Computed values

Within r2SCAN, CuKI2 [I-42d] is found to have an atomic volume of 35.4 Å3/atom. Within r2SCAN+rVV10, AlAgCo2 [P3m1] (uniaxial strain ∥ [1-100]: +2%) is found to have a total magnetic moment per atom of 0.91 μB per atom. Within HSE06, Rh2NbW3 [Fmm2] is found to have a N(E) within ~0.2 eV of EF of 0.733 states/eV per atom. MgZnCdBeSe4 [I-4] was studied in GLLB-SC, where its directionally averaged hole effective mass (harmonic mean) equals 0.403 mₑ. Within r2SCAN, Al4NP2As [Pmm2] (uniaxial strain ∥ [001]: +1%) is found to have a lattice parameter along the a axis of 3.718 Å, a unit-cell edge length b of 3.721 Å, a cell length c of 10.39 Å, a ρ of 2.989 g cm⁻³, an average nearest-neighbor distance of 2.235 Å and a d_min(As–first shell) of 2.392 Å. PtNiGeO6 [Cm] was studied in PBEsol, where its directionally averaged hole effective mass (harmonic mean) equals 2.799 mₑ. ceria (CeO2) [Fm-3m] (+1.5% shear strain between [001] and [110]) was studied in HSE06, where its computed direct band gap equals 3.645 eV. In experiments on unstrained CeO2 (fluorite, Fm-3m), the smallest direct gap is 3.37 eV (powder, diffuse reflectance). Within SevenNet-0 (machine-learned potential), Zn3Co6Si2Ge [Cmmm] (+2% equibiaxial strain in (001)) is found to have an atomic volume of 11.7 Å3/atom. Within PBEsol, M-type LuTaO4 [C2/c] (-0.5% uniaxial strain along [001]) is found to have an atomic volume of 11.7 Å3/atom. Measurements on unstrained LuTaO4 (P2/c) find a volume of 11.92 Å³/atom (diffraction). Within LDA, CaO2 [C2/c] is found to have a ΔHf of -2.41 eV/atom. Experiment gives CaO2 (CaC2 type, I4/mmm) a formation enthalpy of -157.5 kcal/mol (298 K). ordered PbSi0.25Ge0.75 [P3m1] (-1.5% equibiaxial strain in (10-10)) was studied in r2SCAN, where its atomic volume equals 30.7 Å3/atom. ZrHf3CN3 [Pm-3m] was studied in LDA (remark: doubtful: it includes the strain energy of another functional's geometry), where its ΔHf equals -2.11 eV/atom. Within DD-PBE0, MgK2SiS4 [I-42m] is found to have a computed band gap of 5.59 eV. fluorite-type Sn2Pt [Fm-3m] was studied in MACE-MPA-0 (machine-learned potential), where its atomic volume equals 23.5 Å3/atom. In experiments on it, the volume is 22.19 Å³/atom (diffraction). CSe2 [Pa-3] was studied in MACE-MPA-0+D3(BJ) (machine-learned potential), where its ΔHf equals 0.69 eV/atom. Al4GaP3Se3 [Pmm2] was studied in r2SCAN+D3(BJ)-ATM, where its atomic volume equals 22.2 Å3/atom. ordered GaP0.8Sb0.2 [R3m] was studied in SevenNet-0 (machine-learned potential), where its lowest zone-center optical phonon frequency (negative if imaginary) equals 35.68 cm^-1. Within r2SCAN+rVV10, ordered SnS1.5Se0.5 [C2/m] is found to have a computed band gap of 0.99 eV. GaBAsSb [Pmm2] (at 6 GPa) was studied in r2SCAN, where its N(E) within ~0.2 eV of EF equals 0.030 states/eV per atom. ReBaN3 [Cmcm] (in the BaMnN3 lattice) was studied in r2SCAN, where its lowest zone-center optical phonon frequency (negative if imaginary) equals 91.30 cm^-1. Hg2MgS3 [Cmc21] was studied in BLYP, where its electron effective mass m* equals 0.10 mₑ. Within SCAN, AlFe2Si [P4/mmm] (-3.6% equibiaxial strain in (100)) is found to have an atomic volume of 10.1 Å3/atom. Ge3S5Se [Cm] (+1% equibiaxial strain in (001)) was studied in vdW-DF3-opt2 (remark: doubtful: the gap is so narrow that the bands may be crossed or inverted), where its computed band gap equals 0.14 eV. ZrReSeTe3 [P3m1] was studied in r2SCAN+rVV10, where its lowest zone-center optical phonon frequency (negative if imaginary) equals 20.22 cm^-1. TiSnO3 [P21/m] was studied in TASK (remark: doubtful), where its electron effective mass m* equals 2.99 mₑ. Within LDA, CrSe2 [R-3m] is found to have a total magnetic moment per atom of 0.72 μB per atom. IrRuCaAs2 [I-4m2] was studied in LDA, where its ΔHf equals -0.58 eV/atom. Within PBEsol, IrFeLaSi2 [I-4m2] is found to have a ΔHf of -0.88 eV/atom. CuAcTeO6 [P312] was studied in r2SCAN+rVV10, where its largest on-site spin moment equals 1.035 Bohr magnetons. Within HSE06, GaNi2Zn [P4/mmm] is found to have a lowest zone-center optical phonon frequency (negative if imaginary) of 157.2 cm^-1. Within r2SCAN+D3(BJ)-ATM, Mo5Ta [Cmmm] (pressurized to 15 GPa) is found to have a computed band gap of 0.00 eV. V2K2Br5Cl [Amm2] was studied in HISS (remark: not the ground state; doubtful), where its directionally averaged hole effective mass (harmonic mean) equals 4.475 mₑ.